Computed values

With HSE06@PBE, we obtain for SnCdO2 [P4mm] (at 3 GPa) a theoretical Eg^dir of 1.417 eV. With PET-OMat-S (machine-learned potential), we obtain for Ga₂AsSb [P4̄m2] a VRH shear modulus G of 31.63 GPa, an isotropic Young's modulus in the Voigt–Reuss–Hill (VRH) scheme of 78.42 GPa, a C11 of 98.39 GPa, a C12 of 18.18 GPa, a C13 of 35.48 GPa and a C33 of 76.93 GPa. Calculations on KO₃Br [R3m] (uniaxial strain ε = +1.6% along [11̄00]) with GGA-PBE yield a lowest zone-center optical phonon frequency (negative if imaginary) of 66.99 cm^-1, an ε∞ (isotropic average) of 2.710 and a n_avg (long-wavelength limit, mean over directions) of 1.646. Measurements on unstrained KO3Br (trigonal, R3m) find a refractive index of 1.678 (at 589 nm, in the basal plane). Calculations on Nb₂CGa MAX phase [P6₃/mmc] with GGA-PBEsol yield a lowest zone-center optical phonon frequency (negative if imaginary) of 83.12 cm^-1. Calculations on GaAlSb₂ [C2/m] (ε_biax = +2% in the (001) plane) with GGA-PBE (remark: doubtful) yield a ΔE vs. the undeformed cell of 6.519 meV/atom. With LDA, we obtain for BaTiO₃ [Pm3̄m] (constrained to the SrTiO₃ lattice) a theoretical Eg^dir of 1.860 eV. Measurements on unstrained BaTiO3 (Pm-3m) find a band gap of 3.41 eV (thermal gap from high-temperature equilibrium conductivity (above 600 C), conductivity minimum vs PO2). With GGA-PBEsol, we obtain for cubic La2O3 [Ia-3] (+2.4% biaxial strain in the (111) plane) a static dielectric constant of 18.9. Experiment gives La2O3 (Ia-3) a static permittivity of 16 (film, 9 nm, MOS capacitance at room temperature). Calculations on In₃B₃P₅As [P3m1] (uniaxial strain ε = -1% along [0001]) with MACE-MPA-0 (machine-learned potential) yield a ΔE vs. the undeformed cell of 0.793 meV/atom and a σ (uniaxial, tension positive) of -1.358 GPa. Calculations on ScGe₂SbSe₅ [P3m1] with r2SCAN+rVV10 yield a volume per atom of 23.9 Å³ per atom. With LAK, we obtain for Pt [Fm3̄m] a K0 of 210 GPa. In experiments on it, the bulk modulus is 278 GPa (compressibility). Calculations on ZnO [F-43m] with vdW-DF-C09 yield a VRH shear modulus G of 25.83 GPa, an isotropic Young's modulus in the Voigt–Reuss–Hill (VRH) scheme of 73.40 GPa, a C11 of 164.8 GPa, a C12 of 149.4 GPa and a C44 of 54.52 GPa. As measured, ZnO (P63mc) has a Young's modulus of 129 GPa (approximate, value used for microwire). As measured, ZnO (hexagonal, P63mc) has a shear modulus of 45 GPa (293 K, polycrystal average from single-crystal data). Calculations on MgPb2S2Se [Immm] (-2.4% biaxial strain in the (001) plane) with GGA-PBE yield a ΔE vs. the undeformed cell of 9.598 meV/atom and an average in-plane normal stress (+ tensile, − compressive) of -2.608 GPa. With r2SCAN+D3(BJ)-ATM, we obtain for InGaS₂ [P6̄m2] a volume per atom of 24.1 Å³ per atom. Calculations on In₄Al₂N₃As₃ [Pmm2] (ε_biax = -2% in the (001) plane) with GGA-PBEsol yield a theoretical band gap of 0.00 eV. Calculations on CoAu2Cu [C2/m] with GGA-PBEsol yield a volume per atom of 14.3 Å³ per atom. With MACE-MPA-0 (machine-learned potential), we obtain for TaAsO [P2₁/c] (remark: without LO-TO splitting) a top zone-centre optical mode of 440 cm^-1.